DFT results

GGA-PBEsol gives Ta2MoCo9 (R3m) a unit cell dimension a of 5.067 Å, a unit-cell parameter c of 18.40 Å, a calculated density of 12.03 g cm⁻³, an avg. NN distance r_NN of 2.449 Å and a mean separation ⟨d⟩ between tantalum and its 12 closest neighbors of 2.546 Å.
r²SCAN gives rock-salt TaC (Fm-3m) a unit cell dimension a of 4.462 Å, a calculated density of 14.43 g cm⁻³, an avg. NN distance r_NN of 2.231 Å and a mean separation ⟨d⟩ between tantalum and its 6 closest neighbors of 2.231 Å. In experiments on it, a = 4.454 Å (NaCl type, powder, 300 K, X-ray diffraction) and the density is 14.48 g/cm³ (theoretical density).
GGA-PBE gives Pb at the Ga position (PbGa) (site 1 of 3) in InGa3Al2As6 (P3m1) (1 in every 12 substituted) a unit cell dimension a of 4.151 Å, a unit-cell parameter c of 20.26 Å, an average distance from the dopant site to its 4 nearest neighbors of 2.754 Å and a relative change in mean atomic volume of 1.997 %.
r²SCAN gives α-quartz BeF2 (P3121) a unit cell dimension a of 4.670 Å, a unit-cell parameter c of 5.137 Å, a calculated density of 2.414 g cm⁻³, an avg. NN distance r_NN of 1.546 Å and a shortest interatomic distance d_min of 1.546 Å. In experiments on it, a = 4.75, c = 5.188 Å (quartz type). In experiments on BeF2 (amorphous), the density is 1.986 g/cm³ (298 K).
GGA-PBE gives Tl2In2IClBr2 (P4mm) a unit cell dimension a of 4.079 Å, a unit-cell parameter c of 8.470 Å, a calculated density of 5.659 g cm⁻³, an avg. NN distance r_NN of 3.269 Å, a mean separation ⟨d⟩ between chlorine and its 14 closest neighbors of 3.890 Å and a mean separation ⟨d⟩ between iodine and its 14 closest neighbors of 3.855 Å.
GGA-PBE gives Bi at the Cu position (BiCu) in Ba2CuO2Te (P4/mmm) (1 in every 4 substituted) a unit cell dimension a of 4.325 Å, a unit-cell parameter c of 7.648 Å, an average distance from the dopant site to its 4 nearest neighbors of 2.361 Å and a relative change in mean atomic volume of 3.842 %.
r²SCAN gives rock-salt PbSe (Fm-3m) a unit cell dimension a of 6.179 Å, a calculated density of 8.058 g cm⁻³, an avg. NN distance r_NN of 3.089 Å and a shortest interatomic distance d_min of 3.089 Å. In the lab, PbSe (Fm-3m) shows a = 6.124 Å (cubic, 299 K) and a density of 8.15 g/cm³ (300 K).
PBE+D3(BJ) predicts that ScTaSe2Te2 (P3m1) has a unit cell dimension a of 3.559 Å and a unit-cell parameter c of 13.57 Å.
GGA-PBEsol predicts that In at the Cd position (InCd) (site 3 of 3) in CdHgTe2 (Cm) (1 in every 9 substituted) (remark: doubtful) has a unit cell dimension a of 15.30 Å and a unit cell dimension b of 4.619 Å.
PBE+D3(BJ) predicts that S substituting for Se (site 1 of 4) in In3GaSe4 (P3m1) (1 in 16) has a unit cell dimension a of 3.958 Å, a unit-cell parameter c of 16.45 Å, an average distance from the dopant site to its 3 nearest neighbors of 2.540 Å and a relative change in mean atomic volume of -0.602 %.
GGA-PBEsol predicts that Ta2WCo9 (R-3m) has a unit cell dimension a of 5.064 Å, a unit-cell parameter c of 18.43 Å, a calculated density of 13.10 g cm⁻³, an avg. NN distance r_NN of 2.454 Å and a shortest interatomic distance d_min of 2.409 Å.
GGA-PBE gives In3GaAs4 (R3m) a unit cell dimension a of 4.298 Å and a unit-cell parameter c of 42.11 Å.
GGA-PBEsol gives PdIr3Si4 (Pm) a unit cell dimension a of 5.468 Å, a unit cell dimension b of 3.386 Å, a unit-cell parameter c of 6.143 Å, a calculated density of 11.61 g cm⁻³, an avg. NN distance r_NN of 2.401 Å and a mean separation ⟨d⟩ between iridium and its 10 closest neighbors of 2.634 Å.
GGA-PBEsol predicts that Mn at the Zn position (MnZn) in MgZnO2 (P3m1) (1-in-9 doping, with +3% equibiaxial strain parallel to (0001)) has a unit cell dimension a of 3.365 Å, a unit-cell parameter c of 4.921 Å, an average distance from the dopant site to its 4 nearest neighbors of 2.040 Å and a relative change in mean atomic volume of 0.389 %.
LDA gives B at the Ge position (BGe) (next to 4 Ge) in SnGe3 (Pmn2_1) (8.33% B substitution) a unit cell dimension a of 4.013 Å, a unit cell dimension b of 8.094 Å, a unit-cell parameter c of 5.734 Å, an average distance from the dopant site to its 4 nearest neighbors of 2.122 Å and a relative change in mean atomic volume of -6.417 %.
r2SCAN+D3(BJ) predicts that Cl substituting for S (site 3 of 3) in W2Mo3S3Se7 (Cm) (1 in 6) has a unit cell dimension a of 13.00 Å, a unit cell dimension b of 3.267 Å, a unit-cell parameter c of 14.72 Å, an average distance from the dopant site to its 3 nearest neighbors of 2.529 Å and a relative change in mean atomic volume of 0.350 %.
GGA-PBE predicts that NiAgCu4 (Cm) has a unit cell dimension a of 8.305 Å, a unit cell dimension b of 3.699 Å, a unit-cell parameter c of 5.261 Å, a calculated density of 9.097 g cm⁻³, an avg. NN distance r_NN of 2.563 Å and a lattice angle β of the conventional cell of 108.2 °.
PBE+D3(BJ) predicts that Ta4SeS (P4mm) has a unit cell dimension a of 3.332 Å, a unit-cell parameter c of 9.287 Å, a calculated density of 13.45 g cm⁻³, an avg. NN distance r_NN of 2.636 Å and a mean interlayer d-spacing of 9.287 Å.
LDA predicts that Pb2SeTe (R-3m) has a unit cell dimension a of 4.384 Å, a unit-cell parameter c of 21.43 Å, a calculated density of 8.671 g cm⁻³, an avg. NN distance r_NN of 3.065 Å and a shortest interatomic distance d_min of 3.031 Å.
GGA-PBEsol gives L12 FePt3 (Pm-3m) a unit cell dimension a of 3.855 Å, a calculated density of 18.59 g cm⁻³, an avg. NN distance r_NN of 2.726 Å and a mean separation ⟨d⟩ between platinum and its 12 closest neighbors of 2.726 Å. Experiment gives FePt3 (Pm-3m) a = 3.864 Å (diffraction) and a density of 18.42 g/cm³ (isoferroplatinum, calculated from X-ray cell).
GGA-PBE predicts that a (110)-oriented film of elemental iron (Fe) (film thickness ~8 Å) has a unit cell dimension a of 2.831 Å, a unit cell dimension b of 4.004 Å, an avg. NN distance r_NN of 2.447 Å and a thickness t measured between outermost atomic centres of 6.027 Å.
GGA-PBEsol predicts that W at the Mo position (WMo) in NbMoN2 (P-3m1) (1 in every 8 substituted) has a unit cell dimension a of 2.931 Å, a unit-cell parameter c of 10.93 Å, an average distance from the dopant site to its 6 nearest neighbors of 2.127 Å and a relative change in mean atomic volume of 0.159 %.
PBE+D3(BJ) gives bismuth sulphide (Bi2S3) (C2/m) a unit cell dimension a of 6.950 Å, a unit cell dimension b of 4.013 Å, a unit-cell parameter c of 9.423 Å, a calculated density of 6.703 g cm⁻³, an avg. NN distance r_NN of 2.777 Å and a mean separation ⟨d⟩ between sulfur and its 3 closest neighbors of 2.809 Å. Measurements on Bi2S3 (bismuthinite, Pnma) find a density of 6.78 g/cm³.
GGA-PBEsol predicts that F substituting for O (next to 2 Ti) in Ba3ZrTi2O9 (Cmm2) (1 in 18) has a unit cell dimension a of 5.742 Å, a unit cell dimension b of 17.21 Å, a unit-cell parameter c of 4.107 Å, an average distance from the dopant site to its 2 nearest neighbors of 2.176 Å and a relative change in mean atomic volume of 0.200 %.